Simulation summary

Q: What does DFT (PBE) give for orthorhombic zinc silicon nitride (Pna2_1) (ε_[100] = +0.75%, uniaxial)?
A: The theoretical E_g is 3.54 eV.

Q: What does DFT (PBEsol) give for LiWRu2 (Fm-3m)?
A: The theoretical E_g is 0.00 eV.

Task: estimate the DFT (PBE) result for SnS2 (Fd-3m).
Answer: theoretical E_g 1.14 eV
Measurements on SnS2 (2H) find a band gap of 2.18 eV.

Q: What does DFT-LDA give for Mg2HfSiO6 (R3)?
A: The theoretical E_g is 4.68 eV.

Q: What does DFT (PBEsol) give for MgZnO2 (C2/m) (remark: doubtful: it relaxed to a cell whose proportions differ from the given one's by over 8%)?
A: The theoretical E_g is 2.55 eV.
In the lab, Mg0.5Zn0.5O (alloy) shows a band gap of 4.5 eV (film).

Task: estimate the HSE06@PBE result for sodium niobate (NaNbO3) (R3m) ((11-20) biaxial strain, ε = +1.2%).
Answer: theoretical E_g 4.26 eV
Experimentally, unstrained NaNbO3 (Pbcm) has a band gap of 3.4 eV (photoconductivity).

Q: What does DFT (PBE) give for RuCoNi2Si8 (Cmmm) (+2.25% biaxial strain in the (001) plane)?
A: The theoretical E_g is 0.00 eV.

Q: What does DFT (PBE) give for WTiO4 (Cmmm) (strained +1.2% in shear between [100] and [010])?
A: The theoretical E_g is 0.00 eV.

Task: estimate the HSE06@PBE result for CdZnSSe (P3m1).
Answer: theoretical E_g 2.15 eV
Experiment gives Cd0.5Zn0.5S0.5Se0.5 (wurtzite, P63mc) a band gap of 2.43 eV (film, 300 K, optical transmission).

Task: estimate the WC result for Sn2HfTiO6 (Fm-3m).
Answer: theoretical E_g 1.72 eV

Q: What does r2SCAN meta-GGA give for rock-salt RbF (Fm-3m)?
A: The theoretical E_g is 6.37 eV.
In the lab, it shows a band gap of 10.3 eV (NaCl structure).

Task: estimate the PBE+D4 result for Li2Zn2PAs (R3m) ((0001) biaxial strain, ε = +1.2%).
Answer: theoretical E_g 0.86 eV